According to HSE06 hybrid DFT, trigonal Rb2CuCrCl6 [P-3m1, No. 164] (spins 120° spiral) has a net magnetization of 0.00 μ_B/atom.
At the SCAN level, γ-MnSe (remark: not the ground state) shows a net magnetization of 2.50 μ_B/atom.
According to r2SCAN meta-GGA, rhombohedral HfTaV2O6 [R3, No. 146] (remark: not the ground state) has a net magnetization of 0.50 μ_B/atom.
According to TM, tetragonal PuAl [P4/mmm, No. 123] has a net magnetization of 2.67 μ_B/atom.
At the DFT-LDA level, B19 TiAu martensite (+1.5% uniaxial strain along [010]) shows a net magnetization of 0.22 μ_B/atom.
According to HISS, orthorhombic Co3PdPt2 [Amm2, No. 38] has a net magnetization of 1.27 μ_B/atom.
According to DFT-LDA, MnPtGe [P63/mmc] has a net magnetization of 1.03 μ_B/atom. As measured, MnPtGe (P-62c) has a saturation moment per atom of 1.1 μB (powder, 1.8 K, SQUID magnetometry).
According to GGA-PBEsol, tetragonal FeNi4Cu3 [P4/mmm, No. 123] has a net magnetization of 0.47 μ_B/atom.
At the r2SCAN meta-GGA level, Mn5In [Cmmm] (+1% uniaxial strain along [010]) (remark: doubtful: it relaxed to a cell whose proportions differ from the given one's by over 8%) shows a net magnetization of 3.10 μ_B/atom.
According to PBEsol+U, tetragonal Li2BaCrO4 [I-42m, No. 121] (spins parallel) has a net magnetization of 0.25 μ_B/atom.
At the HSE06 hybrid DFT level, TaOsAgO6 [P312] shows a net magnetization of 0.22 μ_B/atom.
At the PBEsol+SOC level, trigonal CoCu [P3m1, No. 156] shows a net magnetization of 0.77 μ_B/atom.
At the HSE06 hybrid DFT level, trigonal Rb2CuNiCl6 [P-3m1, No. 164] (-1% biaxial strain in the (0001) plane) shows a net magnetization of 0.30 μ_B/atom.
According to HSE06 hybrid DFT, monoclinic IrCo2PdGa4 [C2/m, No. 12] (R-3m order) has a net magnetization of 0.34 μ_B/atom.
At the GGA-PBEsol level, BaCu2FeS4 [I-42m] shows a net magnetization of 0.49 μ_B/atom.
At the GGA-PBEsol level, orthorhombic IrNi5CuAg [Immm, No. 71] shows a net magnetization of 0.16 μ_B/atom.
According to optPBE-vdW, tetragonal Fe2Ni9As [P4/mmm, No. 123] (at 7.5 GPa) has a net magnetization of 0.84 μ_B/atom.
According to PBEsol+SOC, trigonal NiGeS3 [P-31m, No. 162] has a net magnetization of 0.11 μ_B/atom.
According to HSE06 hybrid DFT, Hf2FeNi9 [P4/mmm] has a net magnetization of 0.49 μ_B/atom.
According to DFT-LDA, 1T-Gd2CCl2 has a net magnetization of 2.80 μ_B/atom.
According to WC, tetragonal VCrIr6 [P4/mmm, No. 123] has a net magnetization of 0.18 μ_B/atom.
At the r2SCAN+rVV10 level, trigonal Mn2Pd3Ge [P-3m1, No. 164] (at 6 GPa) shows a net magnetization of 1.48 μ_B/atom.
According to r2SCAN meta-GGA, orthorhombic AgFe2SbTe4 [Ama2, No. 40] (remark: not the ground state) has a net magnetization of 0.98 μ_B/atom.
According to BEEF-vdW, monoclinic HfV2SnS8 [P2/m, No. 10] (remark: doubtful: it relaxed to a cell whose proportions differ from the given one's by over 8%) has a net magnetization of 0.15 μ_B/atom.